DFT results

CeB3C3 (space group R3m, #160) was studied in GGA-PBEsol, where its formation energy from the elements equals -0.09 eV atom⁻¹.
Within GGA-PBE, Mn3PtNi8 (space group P4/mmm, #123) ((001)-plane biaxial strain: +3.6%) is found to have a magnetic moment of 1.24 μ_B/atom.
In the lab, LiF (Fm-3m) at ambient pressure shows a band gap of 13.6 eV (direct, at zone centre). rocksalt lithium fluoride (P = 6 GPa) was studied in GW (G0W0@PBE), where its calculated direct gap Eg,dir equals 14.29 eV.
PbZrO2Se (space group P4/mmm, #123) was studied in GLLB-SC, where its electron band mass equals 0.16 m0.
Within GGA-PBE, ordered Si0.125Ge0.875 (space group Pmm2, #25) (+2% (100) biaxial strain, out-of-plane dimension fixed) is found to have a mean NN distance of 2.498 Å, a shortest bond length from Ge to its first coordination sphere of 2.477 Å and a maximum first-shell bond length around germanium of 2.542 Å.
Within r²SCAN, Sc3Al2GaN6 (space group Pmm2) (on the lattice of Sc3Al2InN6) is found to have a mean NN distance of 2.136 Å and an average of the 6 shortest interatomic distances from the Ga site of 2.198 Å.
Within GGA-PBEsol, β-dimolybdenum nitride ((001)-plane biaxial strain: -1.5%) is found to have a DOS near EF (about ±0.2 eV) of 0.659 states/eV per atom, a strain energy of 10.16 meV/atom and an average in-plane normal stress (+ tensile, − compressive) of -9.461 GPa.
Within r²SCAN, a 2D sheet of SnGeRhVTe6 is found to have a magnetic moment of 0.20 μ_B/atom.
ZrGa3 (space group I4/mmm, #139) (with the lattice vectors of TiGa3) was studied in GGA-PBE, where its mean NN distance equals 2.693 Å and its average of the 12 shortest interatomic distances from the Zr site equals 2.841 Å.
Within GGA-PBEsol, CsCl-type tin antimonide is found to have a formation energy from the elements of 0.09 eV atom⁻¹.
In the lab, Ag (Fm-3m) shows a volume of 17.06 Å³/atom (diffraction). Ag (space group R-3m) was studied in GFN1-xTB (tight binding), where its cell volume per atom equals 18.9 Å³/atom.
In the lab, unstrained Bi2Te3 (R-3m) shows a band gap of 0.13 eV (298 K). Bi2Te3 (bismuth telluride) (space group R-3m, #166) ((0001)-plane biaxial strain: -2.25%) was studied in GGA-PBEsol, where its calculated band gap Eg equals 0.32 eV.